Formula & Space group & Case & Theory & Volume [Å³/atom] & observed \\
\hline
Ac1 N4 V1 Zn2 & I-42m, #121 & +1% axial strain in the [001] direction & DFT (PBEsol) & 13.0 & - \\
Ge1 Ir1 Mn2 & P4/mmm, #123 & - & r2SCAN+rVV10 & 13.9 & - \\
Be2 Se1 Te1 & I-42d, #122 & - & OFR2 & 19.6 & - \\
Ge2 Mg1 Pt1 Sr1 & I-4m2, #119 & - & BEEF-vdW & 21.3 & - \\
Ag1 Au1 Br2 Cl2 & P-1, #2 & -3% (001) biaxial strain & PET-MAD-S 1.6+D3(BJ) (machine-learned potential) & 25.3 & - \\
Ca1 O4 Ru1 & I41/a, #88 & +0.5% (001) biaxial strain & r2SCAN+rVV10 & 12.7 & - \\
Ag4InSn3Sb4 & Pm & - & PET-OMAD-S (machine-learned potential) & 23.0 & - \\
Ga5AlP6 & P3m1 & - & DFT (PBEsol) & 20.2 & - \\
AuI & C2/m & - & DFT-LDA & 32.4 & AuI (P42/ncm): volume = 32.48 Å³/atom (diffraction) \\
Mg3S2Se & Cc & - & r2SCAN meta-GGA & 23.8 & - \\
Se6 Sn2 Ti1 & C2/m, #12 & -3% (001) biaxial strain & DFT-LDA & 22.6 & - \\
Mo3 Nb2 & R-3m, #166 & under an applied pressure of 2 GPa & r2SCAN meta-GGA & 16.4 & - \\
Al2 As1 In2 P3 & P-4m2, #115 & -1.5% axial strain in the [110] direction & HSE06 hybrid DFT & 23.4 & - \\
ScAlN2 & P4/mmm & -0.8% biaxial strain in the (001) plane & N12 & 9.6 & - \\
HfTaTi2N4 & Pmm2 & - & r2SCAN meta-GGA & 10.3 & - \\
C1 Ge1 Si2 & P-4m2, #115 & -1.5% axial strain in the [100] direction & GFN1-xTB (tight binding) & 16.1 & - \\
Pd5 Pt1 Ta4 & Cmmm, #65 & - & r2SCAN+SOC & 15.9 & - \\
O8 Sb2 Sc1 Y1 & I-4m2, #119 & - & r2SCAN meta-GGA & 13.8 & - \\
Hg1 K2 S3 Se1 Si1 & Cm, #8 & - & HSE06 hybrid DFT & 26.8 & - \\
anticotunnite Li2O & - & -1% axial strain in the [010] direction & r2SCAN meta-GGA & 7.5 & unstrained Li2O (Fm-3m): volume = 8.23 Å³/atom (diffraction) \\
Sc1 Zn2 & Cmmm, #65 & - & PET-MAD-S 1.6 (machine-learned potential) & 17.1 & - \\
Er1 Na1 Se2 & R-3m, #166 & - & HSE06 hybrid DFT & 25.4 & - \\
F6 La1 Pb1 Rb1 & P3, #143 & - & r2SCANh & 16.1 & - \\
Ru2 Si1 Zr1 & Fm-3m, #225 & -2% axial strain in the [001] direction & PET-MAD-S 1.6 (machine-learned potential) & 14.4 & - \\